Simulation summary

We ran HSE06 hybrid DFT on NiPt<sub>2</sub>Si<sub>4</sub> (No. 166) and found that its density of states within about 0.2 eV of the Fermi level is 0.266 states/eV per atom. We ran TASK on ordered BiSbS<sub>1.5</sub>Te<sub>1.5</sub> (No. 6) and found that its mean electron effective mass is 0.23 m_e. When AuCuAg<sub>7</sub> (No. 8) is calculated with HSE06 hybrid DFT, the volume is 17.1 Å³/atom. When a neutral Y vacancy (14-fold site) in Y4C2Te (P21/m) (28-atom cell) is calculated with DFT (PBEsol), the density of states within about 0.4 eV of the Fermi level is 0.461 states/eV per atom. When HfLi2TeO6 (R3) is measured, the band gap is 3.98 eV (powder). When HfLi<sub>2</sub>TeO<sub>6</sub> (No. 146) is calculated with r2SCAN+D3(BJ), the calculated widest gap near the Fermi level is 4.029 eV and the calculated gap between filled and empty levels is 4.029 eV. When the (100) surface of K2HOBr (P21/m) (19.0 Å film) is calculated with DFT (PBEsol), the calculated smallest direct gap is 3.440 eV. When AgPdPt<sub>2</sub>Sc<sub>4</sub> (No. 166) is calculated with r2SCAN meta-GGA, the density of states within about 0.4 eV of the Fermi level is 0.637 states/eV per atom. When Sn<sub>2</sub>Au<sub>2</sub>Sr(0 1 0) (No. 11) (4.6 Å thick layer) is calculated with HSE06 hybrid DFT, the density of states within about 0.2 eV of the Fermi level is 0.360 states/eV per atom. We ran N12-SX on ordered Ge<sub>0.4</sub>Si<sub>0.6</sub> (No. 15) and found that its calculated band gap is 1.23 eV. When Cs2PdH4 (P42/mnm) is calculated with mBEEF, the volume is 25.9 Å³/atom. We ran HISS on a tungsten atom occupying a bismuth lattice site in BiSnAg<sub>2</sub>Te<sub>4</sub> (No. 10) (1/4 substitution) (remark: doubtful: a missing or small moment may come from starting with too little spin, or none) and found that its density of states within about 0.4 eV of the Fermi level is 0.217 states/eV per atom. When an indium atom occupying a gallium lattice site in Ga<sub>2</sub>V<sub>3</sub>C (No. 213) (1/8 substitution) is calculated with DFT-LDA (remark: doubtful: it includes the strain energy of another functional's geometry), the substitution energy is 1.40 eV. When a (101)-oriented film of PtV<sub>8</sub> (~11 Å slab cut parallel to the {310} planes of the cubic parent structure) is calculated with HSEsol, the calculated band gap is 0.00 eV. When the (110) surface of Na5Cl4Br (C2/m) (7.6 Å film) is calculated with HSE06 hybrid DFT, the mean distance to the nearest neighbour is 2.644 Å, the distance between the film's outermost nuclei is 6.952 Å and the shortest distance between two atoms is 2.551 Å. We ran r2SCAN meta-GGA on Ga substituting for Zn in Sc4AgZn2In (R-3m) (1 in 8) and found that its density of states within about 0.4 eV of the Fermi level is 0.740 states/eV per atom. We ran r2SCAN+rVV10 on Sn<sub>2</sub>Ni<sub>8</sub>Sb (No. 71) and found that its volume is 13.2 Å³/atom. When a bromine atom occupying a selenium lattice site in SnHgCu<sub>2</sub>Se<sub>2</sub>Te<sub>2</sub> (No. 5) (1/8 substitution) is calculated with DFT (PBEsol), the substitution energy is 0.15 eV. When Zn<sub>3</sub>Zr<sub>2</sub>Sc (No. 123) is calculated with r2SCAN+rVV10, the density of states within about 0.4 eV of the Fermi level is 0.686 states/eV per atom. We ran HSE06 hybrid DFT on ordered CdS<sub>0.8</sub>Se<sub>0.2</sub> (No. 82) and found that its volume is 26.2 Å³/atom. When InZnHf<sub>4</sub>C<sub>2</sub>(11-20) (No. 187) (8.2 Å thick layer) is calculated with HSE06 hybrid DFT (remark: doubtful: it includes the strain energy of another functional's geometry), the surface energy is 2.23 J/m2. When Na5CuAs2 (C2/m) is calculated with HSE06 hybrid DFT, the calculated band gap is 1.04 eV. We ran DFT-LDA on the (001) surface of Cs2MoO2S2 (C2/c) (8.7 Å film) and found that its surface energy is 0.24 J/m2. We ran r2SCAN meta-GGA on In<sub>2</sub>PdIrBa(1 0 0) (No. 129) (7.0 Å thick layer) and found that its mean distance to the nearest neighbour is 2.779 Å, its distance between the film's outermost nuclei is 5.050 Å and its shortest distance between two atoms is 2.604 Å. Experiment gives Ni0.5Pt0.5 (alloy, Fm-3m) an ordered moment of 0.28 μB (for Ni, magnetic diffuse neutron scattering). When NiPt (P2/m) is calculated with v2-sregTM, the density of states within about 0.4 eV of the Fermi level is 1.165 states/eV per atom, the spin polarisation near the Fermi level is -45.32 % and the largest spin moment on one atom is 0.828 μB. We ran AM05 on Rh<sub>6</sub>MgSiAs<sub>3</sub> (No. 187) and found that its density of states within about 0.4 eV of the Fermi level is 0.467 states/eV per atom. When a neutral S vacancy (site 2 of 4) in InGa3S4 (R3m) (32-atom cell, from the pure elements) is calculated with rVV10, the formation energy is 1.94 eV. When a neutral zinc monovacancy (2-fold site) in SnZnSiO<sub>5</sub> (No. 38) (supercell of 48 atoms) is calculated with r2SCAN meta-GGA, the calculated widest gap near the Fermi level is 1.627 eV and the calculated gap between filled and empty levels is 0.000 eV. We ran GAM on a phosphorus atom occupying a sulfur lattice site (site 1 of 3) in a sheet of AlInS<sub>3</sub> (1/24 substitution) (remark: doubtful) and found that its ionization energy is 6.48 eV. We ran HSE06+D3 on In2Po5 (C2/m) and found that its volume is 37.3 Å³/atom. When NiCo<sub>2</sub>V(0001) (No. 166) (6.0 Å thick layer) is calculated with PBEsol+DMFT, the calculated band gap is 0.00 eV. When a sulfur atom occupying an iodine lattice site (site 1 of 2) in FeCuBr<sub>2</sub>I<sub>2</sub> (No. 1) (1/8 substitution) is calculated with r2SCAN+rVV10, the net spin moment of the cell is 1 μB and the largest spin moment on one atom is 3.745 μB. We ran HSE06 hybrid DFT on Nb substituting for Al (site 3 of 3) in Al4CO4 (Cmc21) (12.5% Nb) and found that its calculated widest gap near the Fermi level is 2.005 eV, its calculated gap between filled and empty levels is 1.712 eV and its net spin moment of the cell is 2 μB.